## MnNi4Ga3 (R-3m)
DFT-r2SCAN results
volume: 12 Å³ per atom

## BiAs (R3m)
r2SCAN+D4 results
volume: 28 Å³ per atom

## BaNi3O6 (C2/m)
DFT-r2SCAN results
volume: 13 Å³ per atom

## AlN (P3m1)
DFT-r2SCAN results
volume: 10 Å³ per atom
measured: AlN (P63mc): volume = 10.43 Å³/atom (diffraction)